First-principles data

DFT-PBEsol gives orthorhombic ScTaO4 (scandium tantalate) in Cmc21 (at 12 GPa) a calculated minimum vertical band gap of 3.807 eV.

GW (G₀W₀@PBE) gives monoclinic ordered YSc0.5In1.5N3 in C2 a calculated minimum vertical band gap of 1.829 eV.

GW (G₀W₀@PBE) gives diamond (carbon) a calculated minimum vertical band gap of 7.378 eV. When C (Fd-3m) is measured, the smallest direct gap is 7.02 eV (diamond, single crystal, 295 K, reflectance).

GW (G₀W₀@PBE) predicts that hexagonal diamond Si in P63/mmc (+1% uniaxial strain along [1-100], other dimensions held) has a calculated minimum vertical band gap of 1.512 eV. Measurements on unstrained Si (phase not stated) find a smallest direct gap of 3.4 eV (4.2 K, at the Γ point).

DFT-PBE gives tetragonal Al3PAs2 in I-4m2 (ε = -2.25% along [100], all other strain components zero) a calculated minimum vertical band gap of 1.701 eV.

GLLB-SC predicts that TiSnO4 in Pnc2 has a calculated minimum vertical band gap of 5.150 eV.

r2SCAN0 predicts that tetragonal ordered Sc0.5In0.5N in P4/mmm (ε = +1% along [110], all other strain components zero) has a calculated minimum vertical band gap of 2.887 eV.

r2SCAN0 predicts that tetragonal Sr6CN2S in P4/mmm has a calculated minimum vertical band gap of 1.406 eV.

HSE06@PBE gives Ge2Bi2Te5 in Cm (+2.25% uniaxial strain along [100], other dimensions held) a calculated minimum vertical band gap of 0.650 eV.

GW (G₀W₀@PBE) predicts that trigonal ordered Cd0.5Zn0.5S0.5Se0.5 in P3m1 (under uniaxial strain of -2.4% in the [0001] direction) has a calculated minimum vertical band gap of 1.671 eV. When Cd0.5Zn0.5S0.5Se0.5 (wurtzite, P63mc) is measured, the band gap is 2.43 eV (film, 300 K, optical transmission).

DFT-PBE predicts that Ba4PbSn5O15 in P4/mmm (-1% biaxial strain in the (001) plane) has a calculated minimum vertical band gap of 1.186 eV.

GW (G₀W₀@PBEsol) predicts that chalcopyrite NaPN2 in I-42d (-2.4% biaxial strain in the (001) plane, other dimensions held) has a calculated minimum vertical band gap of 6.846 eV.

DFT-HSE06 gives a free-standing 2D crystal of Bi4Sb2Te9 a calculated minimum vertical band gap of 1.394 eV.

DFT-PBEsol gives LiTaO3 in P4/mbm a calculated minimum vertical band gap of 2.666 eV. Experimentally, LiTaO3 (R3c) has a smallest direct gap of 4.9 eV (298 K).

PBE0@PBE predicts that zinc aluminate spinel has a calculated minimum vertical band gap of 6.428 eV.

DFT-PBEsol gives GaAlB2N4 in P3m1 (-4.5% biaxial strain in the (0001) plane) a calculated minimum vertical band gap of 1.447 eV.

HSE06@PBE predicts that trigonal ordered In0.75Ga0.25Se in P3m1 (under uniaxial strain of +2.4% in the [1-100] direction) has a calculated minimum vertical band gap of 0.745 eV.

MS2 predicts that cubic perovskite barium titanate has a calculated minimum vertical band gap of 2.273 eV. In experiments on BaTiO3 (Pm-3m), the band gap is 3.41 eV (thermal gap from high-temperature equilibrium conductivity (above 600 C), conductivity minimum vs PO2).

GW (G₀W₀@PBEsol) gives antifluorite lithium oxide (at 3 GPa) a calculated minimum vertical band gap of 8.214 eV.

PBE0 predicts that rhombohedral ordered AlAs0.25Sb0.75 in R3m (+1% isotropic strain within the (0001) plane) has a calculated minimum vertical band gap of 1.712 eV.

HSE06@PBE predicts that tetragonal ordered In0.25Ga0.25Al0.5P in P-42m (ε = -3.6% along [001], all other strain components zero) has a calculated minimum vertical band gap of 2.297 eV.

HSE06@PBE predicts that ilmenite cadmium metastannate in R-3 has a calculated minimum vertical band gap of 2.749 eV. In experiments on it, the band gap is 3.07 eV (ilmenite).

DFT-r2SCAN gives K2PtC2 in P-3m1 a calculated minimum vertical band gap of 1.079 eV.

rSCAN predicts that rock-salt ScN in Fm-3m has a calculated minimum vertical band gap of 1.282 eV. As measured, it has a smallest direct gap of 2.1 eV (rock-salt).